In experiments on CuCNS (3-layer polytype, R3m), the highest zone-centre phonon is 2173 cm⁻¹ (powder, Raman). At the vdW-DF2 level, 2H β-CuCNS (remark: without LO-TO splitting) shows a highest optical phonon frequency at Γ of 2150 cm-1.

According to DFT (PBEsol), TaNbNi2Ga2 [P-4m2] has a maximum zone-centre vibrational frequency of the computational cell of 281.7 cm-1 and a formation energy referenced to the F4̄3m phases of TaNiGa and NbNiGa of -0.298 meV atom⁻¹.

At the r2SCAN+SOC level, hexagonal Y₂Ag₂Te [No. 187] (on the lattice of Y2Cu2Te) shows a computed energy band gap of 0.00 eV.

At the Stillinger-Weber (force field) level, rhombohedral ordered Cd₀.₂Zn₀.₈Se [No. 160] (-2.25% biaxial strain in the (0001) plane, other dimensions held) (remark: without LO-TO splitting) shows a highest optical phonon frequency at Γ of 345 cm-1.

According to HSE06 hybrid DFT, wurtzite GaAs (+1.5% biaxial strain in the (11-20) plane) has a min. optical phonon freq. at Γ (imag. as negative) of 63.03 cm-1.

According to SevenNet-0 (machine-learned potential), Zr2CdC [P63/mmc] has a single-crystal elastic constant C44 of 33.22 GPa, a polycrystalline Poisson's ratio ν (Hill average) of 0.351, a longitudinal sound speed in the polycrystalline material of 4.893 km/s, a v_t (polycrystal) of 2.342 km/s and a Debye temperature derived from elastic moduli of 296.6 K.

At the r2SCAN meta-GGA level, LiCaRuGa3 [R3m] (+1.5% biaxial strain in the (0001) plane, other dimensions held) shows a density of states within about 0.2 eV of the Fermi energy of 0.599 states/eV per atom and an average in-plane stress (tensile positive) of 2.510 GPa.

At the B1WC level, rhombohedral Y₃Ag₃ZrTe₈ [No. 166] shows a computed E_g (direct) of 1.320 eV.

According to DFT (PBEsol), trigonal TiMo₂SiC₄ [No. 156] (remark: without LO-TO splitting) has a highest optical phonon frequency at Γ of 778 cm-1.

According to DFT (PBEsol), rhombohedral GeIrF₆ [No. 148] (remark: doubtful) has a V/N of 13.7 A^3/atom.

At the r2SCAN meta-GGA level, trigonal ZrMn₂O₆ [No. 162] (at 10 GPa) (remark: not the ground state) shows a net magnetic moment μ of 0.67 μ_B/atom.

At the DFT (PBEsol) level, In2BSb3 [I-4m2] shows a ΔE_f of 0.29 eV/atom.

At the PET-OMat-S (machine-learned potential) level, rhombohedral Mg₆SeTe₅ [No. 146] (+2% biaxial strain in the (10-10) plane) (remark: without LO-TO splitting) shows a highest optical phonon frequency at Γ of 259 cm-1.

At the PBEsol+DMFT level, tetragonal ordered Hf₀.₅Ti₀.₅GeO₄ [No. 82] (at 2 GPa) shows a largest lasting magnetic moment of any d shell in the paramagnetic regime of 0.037 μ_B and a largest unscreened (instantaneous) d-shell local moment of 1.149 μ_B.

According to BEEF-vdW, orthorhombic Zr₂CN [No. 51] has a ΔE_f of -1.19 eV/atom.

At the DFT (PBEsol) level, cubic InTaF₆ [No. 225] shows a directionally averaged hole effective mass (harmonic mean) of 1.027 m0, a G_VRH of 3.39 GPa, a VRH Young's modulus of 9.50 GPa, a single-crystal elastic constant C11 of 34.11 GPa and a single-crystal elastic constant C12 of 6.68 GPa.

At the DFT (PBEsol) level, monoclinic Ag₃C₃N₃Te₂S [No. 8] (remark: doubtful: it relaxed to a cell whose proportions differ from the given one's by over 8%) shows a static ε_r of 5.9.

When ScNiSn (Pnma) is measured, the volume is 18.03 Å³/atom (diffraction). At the rev-vdW-DF2 level, cubic ScNiSn [No. 216] shows a V/N of 19.2 A^3/atom.

At the HSE06 hybrid DFT level, monoclinic Sr₂TaNbO₇ [No. 8] (-4.5% biaxial strain in the (001) plane, other dimensions held) shows a computed E_g (direct) of 5.955 eV.

At the DFT (PBEsol) level, Mg2ScPt3 [P4/mmm] shows a density of states within about 0.2 eV of the Fermi energy of 0.296 states/eV per atom.

At the r2SCAN50 level, rhombohedral ordered Ge₀.₂₅Si₀.₇₅ [No. 160] shows a computed E_g (direct) of 4.092 eV.

At the HSE06 hybrid DFT level, monoclinic Sr₂LaTaO₆ [No. 12] shows a mean distance d_avg of the 5 nearest atoms from the Sr site of 2.563 angstrom.

According to optB88-vdW, Ga2Al4N5P [P3m1] (+2.25% biaxial strain in the (11-20) plane, other dimensions held) has a computed energy band gap of 0.00 eV.

At the HSE06 hybrid DFT level, tetragonal Co₂NbSi₃ [No. 115] shows a density of states within about 0.2 eV of the Fermi energy of 0.285 states/eV per atom, a G_VRH of 88.55 GPa, a VRH Young's modulus of 231.2 GPa, a single-crystal elastic constant C11 of 298.0 GPa, a single-crystal elastic constant C12 of 162.8 GPa and a single-crystal elastic constant C13 of 130.5 GPa.